Calculated properties

At the PBEsol level, orthorhombic Si4 Ti1 V1 in Amm2 (biaxially strained by +1.2% in the (010) plane) shows a longest distance from Si to its first shell of neighbours of 3.151 Å and a strain normal to the (010) plane of -0.908 %.

According to PBEsol, KLaTi2O6 in Fm-3m has an energy relative to the Pmm2 order of 55.64 meV/atom.

At the PBEsol level, monoclinic H8 Li3 N4 Na1 in C2 (at p = 1.5 GPa) (remark: without LO-TO splitting) shows a top optical phonon of 3400 cm⁻¹.

According to MACE-MPA-0 (machine-learned potential), hexagonal Ge1 Si1 in P6_3/mmc has a volume of 18.4 Å³ per atom.

According to AM05, Ta3VS10 in Amm2 has a calculated smallest direct gap of 0.365 eV.

According to r2SCAN, tetragonal As1 Co1 Mn1 in P4/nmm (remark: doubtful: it includes the strain energy of another functional's geometry) has an energy of formation of -0.25 eV per atom.

According to HSE03, tetragonal O4 Ti1 Zr1 in P-4m2 has a calculated smallest direct gap of 3.644 eV. As measured, O4 Ti1 Zr1 (alloy, Pbcn) has a band gap of 3.65 eV (diffuse reflectance at room temperature).

According to PET-OMat-S (machine-learned potential), orthorhombic ditantalum pentoxide in Pmm2 (uniaxial strain ∥ [010]: -1.2%) has an energy relative to the unstrained cell of 1.213 meV/atom and a uniaxial stress, positive in tension of -2.551 GPa.

At the PET-OMat-S (machine-learned potential) level, trigonal C3 Hf1 Nb1 W1 in P3m1 shows a bulk modulus of 286 GPa.

At the LDA level, In3GaAs2P2 in P-4m2 (remark: doubtful: it includes the strain energy of another functional's geometry) shows an energy of formation of -0.20 eV per atom.

At the PBEsol level, CoPt2RuSi4 in Pm (at 1.5 GPa) shows a net moment of 0.01 μB per atom.

At the HSEsol level, cubic bismuth(III) chloride in Pm-3m shows a calculated band gap of 1.55 eV.

At the LDA level, orthorhombic H2 O4 Se1 in P2_12_12_1 shows a mean electron mass of 0.61 electron masses.

At the MACE-MPA-0 (machine-learned potential) level, orthorhombic Ba2 Cd1 Hg1 Te4 in Pmn2_1 shows a bulk modulus of 23 GPa.

According to PBEsol, a nanosheet of lead monosulfide (in the unit cell of PbSe) has an ionization potential of 4.84 eV.

At the SevenNet-l3i5 (machine-learned potential) level, tetragonal Ir1 K1 O4 Y1 in I4mm shows a lowest optical phonon at the zone centre (negative if imaginary) of -96.80 cm⁻¹.